DFT (PBE) predicts that fluorite-type nickel disilicide (remark: without LO-TO splitting) has a highest optical phonon frequency at Γ of 314 1/cm.
PET-MAD-S 1.6 (machine-learned potential) gives Ge5C7 [Cm] (remark: without LO-TO splitting) a highest optical phonon frequency at Γ of 1123 1/cm.
DFT-LDA predicts that MoSSe [P-6m2] (at 1 GPa) (remark: without LO-TO splitting) has a highest optical phonon frequency at Γ of 466 1/cm. In the lab, MoSSe (P3m1) shows a highest zone-centre phonon of 442 cm⁻¹ (film, 1 layer, 10 K, Raman).
MACE-MPA-0+D3(BJ) (machine-learned potential) gives a 2D slab of BiSbSe3 (remark: without LO-TO splitting) a highest optical phonon frequency at Γ of 222 1/cm.
DFT (PBE) predicts that SrTiO3 [P4mm] (remark: without LO-TO splitting) has a highest optical phonon frequency at Γ of 544 1/cm. Experimentally, SrTiO3 (cubic perovskite, Pm-3m) has a highest zone-centre phonon of 544 cm⁻¹ (single crystal, 300 K, infrared ellipsometry).
PET-OMat-S (machine-learned potential) gives SiGe [R-3m] (-2% uniaxial strain along [11-20]) (remark: without LO-TO splitting) a highest optical phonon frequency at Γ of 459 1/cm. When Si0.5Ge0.5 (diamond-type random alloy, Fd-3m) is measured, the highest zone-centre phonon is 490 cm⁻¹ (film, 300 K, Raman scattering).
SevenNet-0 (machine-learned potential) gives V10Sn3Si3 [P-62m] (remark: without LO-TO splitting) a highest optical phonon frequency at Γ of 423 1/cm.
PET-OMAD-S (machine-learned potential) predicts that delafossite LaCuO2 [R-3m] (remark: without LO-TO splitting) has a highest optical phonon frequency at Γ of 626 1/cm. Measurements on it find a highest zone-centre phonon of 652 cm⁻¹ (3-layer polytype, powder, Raman).
MACE-MPA-0 (machine-learned potential) predicts that Mg5ZnSe6 [P4/mmm] (remark: without LO-TO splitting) has a highest optical phonon frequency at Γ of 271 1/cm.
rigid-ion Morse (force field) gives ZrSiO4 [Cmmm] (at 3 GPa) (remark: without LO-TO splitting) a highest optical phonon frequency at Γ of 994 1/cm. As measured, ZrSiO4 (zircon, tetragonal, I41/amd) at ambient pressure has a highest zone-centre phonon of 1008 cm⁻¹ (Raman spectroscopy).
r2SCAN meta-GGA predicts that zincblende boron phosphide [F-43m] (remark: without LO-TO splitting) has a highest optical phonon frequency at Γ of 818 1/cm. Experiment gives it a highest zone-centre phonon of 794 cm⁻¹ (zinc blende, 300 K, Raman scattering).
vdW-DF-cx gives wurtzite ZnSe [P63mc] (remark: without LO-TO splitting) a highest optical phonon frequency at Γ of 219 1/cm. As measured, ZnSe (zincblende, F-43m) has a highest zone-centre phonon of 207 cm⁻¹ (Raman scattering).